Calculated properties

| formula | symmetry | system | functional | remark | calculated band gap [eV] | expt. |
|---|---|---|---|---|---|---|
| Ca2SiO4 (010) | C2/c | d_slab = 11.0 Å | HSE06 | - | 5.2 | - |
| Ta2SnO6 | C2/m | - | HISS | - | 3.8 | - |
| La2SbO2 (101) | I4/mmm | d_slab = 3.8 Å | HSE06 | - | 0.0 | La2SbO2 (anti-ThCr2Si2 type tetragonal, I4/mmm): band gap = 0.17 eV (film, optical absorption) |
| Ti4MoNi | P4/mmm | - | HSE06 | - | 0.0 | - |
| L10 VRh (110) | - | d_slab = 15.3 Å | HSE06 | - | 0.0 | - |
| Y4RuIr2 | R-3m | - | HSEsol | - | 0.0 | - |
| La3Ga2Ge4 (010) | C2/m | d_slab = 8.5 Å | HSE06 | - | 0.0 | - |
| ZrTiSnS6 | R3 | ultrathin sheet, thickness of 2 layers | HSE06+D3(BJ) | doubtful: the cells may differ in a second way, such as a distortion that only some of them made, so their differences needn't come from the stated change | 1.3 | - |
| Ba3Cu2Si4 | C2/m | (001) surface, 8.7 Å film | HISS+SOC | - | 0.0 | - |
| TlMnCl3 (001) | Pnma | d_slab = 14.4 Å | r2SCAN+rVV10 | - | 2.6 | - |
| RbScO2 | I-42d | - | vdW-DF | - | 3.8 | - |
| HfNbTi3C5 | I4mm | - | mBEEF | - | 0.0 | - |
| BaCaY4O8 | F-43m | - | SCAN0 | - | 6.2 | - |
| Mg2Pd3Sb | - | slab cut parallel to the (11-20) plane, roughly 9 angstroms thick, using the ordered phase's crystallographic axes | HSE06 | - | 0.0 | - |
| BeZnSe2 | Pmc21 | - | r²SCAN | - | 3.0 | - |
| SrCa5S6 (010) | C2/m | d_slab = 12.1 Å | rev-vdW-DF2 | - | 2.0 | - |
| Ta2Al (101) | I4/mcm | d_slab = 13.9 Å | HSE06 | - | 0.0 | bulk Ta2Al (P42/mnm): band gap = 0 eV (metallic, no gap) |
| CaGe2As2 | R-3m | - | MS-PBEl | - | 0.0 | - |
| MgCdZn8O10 | Cmmm | - | HSE06 | - | 1.5 | - |
| HfNiGe (11-20) | P63mc | d_slab = 8.1 Å | PBEsol | - | 0.0 | - |
| CsRb4I5 (11-20) | R-3m | d_slab = 7.8 Å | HSE06 | - | 4.1 | - |
| CaZnGe (11-20) | P63/mmc | d_slab = 8.5 Å | HSE06 | - | 0.6 | - |
| AlSiO3 | - | (10-10) film, about 8 Å thick (on the ordered crystal's own axes), with S for the outermost O | N12-SX | - | 4.2 | - |
| Li2NiO2 | - | slab cut parallel to the (0001) plane, film thickness ~10 Å | HSE12 | - | 3.6 | - |